DFT results

1. yttrium monoaluminate (Pnma, #62), P = 6 GPa: DFT-PBEsol V/N 9.8 Å3/atom [expt.: YAlO3 (P63/mmc) at ambient pressure: volume = 12.34 Å³/atom (diffraction)]
2. V$_{2}$HfN (P4/nmm, #129): DFT-HSE06 V/N 12.6 Å3/atom
3. Au$_{2}$SiBi$_{2}$ (P2$_{1}$/m, #11): PET-OMAD-S (machine-learned potential) V/N 24.1 Å3/atom
4. CuPt$_{2}$Ta (I4/mmm, #139): DFT (LDA) V/N 14.2 Å3/atom
5. InGa2Al3As6 (P3m1): DFT (LDA) V/N 23.1 Å3/atom
6. Ni$_{8}$N (Fm-3m, #225): DFT-HSE06 (remark: doubtful) V/N 10.7 Å3/atom
7. SrTlB2O6 (R-3): DFT-PBEsol V/N 12.9 Å3/atom
8. Ni$_{3}$CoLu$_{2}$ (R-3m, #166): DFT-r2SCAN V/N 14.6 Å3/atom
9. ScCa$_{3}$Ba$_{4}$Sb$_{4}$ (I-42m, #121): DFT-PBEsol V/N 34.5 Å3/atom
10. AgCu2Br4 (I-4): DFT-r2SCAN V/N 26.9 Å3/atom
11. AgInGeSe4 (I-4): AM05 V/N 26.2 Å3/atom
12. ZnMgO$_{2}$ (R3m, #160): DFT-r2SCAN V/N 11.8 Å3/atom
13. Al$_{6}$CuRh (P4/mmm, #123): DFT-PBEsol V/N 14.5 Å3/atom
14. Zn$_{2}$Sr$_{3}$K (P4mm, #99): DFT-PBEsol V/N 37.4 Å3/atom
15. Au$_{2}$ScSb (P4/mmm, #123): OFR2 V/N 19.4 Å3/atom
16. Cd4SnSiO8 (P2/m): DFT-r2SCAN V/N 11.8 Å3/atom
17. AuMgBa (P-6m2, #187): PET-OMAD-S (machine-learned potential) V/N 30.2 Å3/atom
18. Si$_{4}$GeSn$_{3}$ (Cmm2, #35), under biaxial strain of +4.5% in the (001) plane: DFT (LDA) V/N 25.6 Å3/atom
19. AuNb (Cmme, #67): DFT-PBEsol V/N 17.2 Å3/atom
20. cubic ReO3 (Pm-3m), +1% uniaxial strain along [111]: DFT-r2SCAN V/N 13.2 Å3/atom [expt.: unstrained ReO3 (Pm-3m): volume = 13.02 Å³/atom (diffraction)]
21. SnAg$_{4}$Ge (P1, #1): DFT-PBEsol V/N 18.1 Å3/atom
22. Y2ZrN3 (C2/m): BEEF-vdW V/N 13.8 Å3/atom
23. LaZnSi (I41md): r2SCAN+D3(BJ)-ATM+SOC V/N 22.2 Å3/atom
24. antiperovskite Sc$_{3}$BIn (Pm-3m, #221): PET-OMAD-S (machine-learned potential) V/N 19.9 Å3/atom [expt.: volume = 18.96 Å³/atom (diffraction)]
25. Ta2NbN3 (P-62c): PET-OMat-S (machine-learned potential) V/N 11.6 Å3/atom
26. cadmium diarsenate (C2/c, #15): HISS+SOC V/N 13.6 Å3/atom [expt.: Cd2As2O7 (C2/m): volume = 13.55 Å³/atom (293 K, diffraction)]
27. Sb3P (P-1): r2SCAN+D3(BJ) V/N 28.8 Å3/atom
28. ZrHf$_{3}$N$_{4}$ (P4/mmm, #123): DFT-HSE06 V/N 11.6 Å3/atom
29. Nb$_{3}$Ta$_{2}$Ti (P4/mmm, #123), uniaxial strain ε = +1.5% along [110]: OFR2 V/N 17.6 Å3/atom
30. SnCaLa$_{2}$O$_{6}$ (R-3, #148): PET-OMAD-S (machine-learned potential) V/N 14.6 Å3/atom
31. NaBC (P63/mmc), +3% biaxial strain in the (0001) plane: TM V/N 9.9 Å3/atom
32. Co$_{3}$BeTa$_{2}$ (R-3m, #166): DFT-r2SCAN V/N 12.0 Å3/atom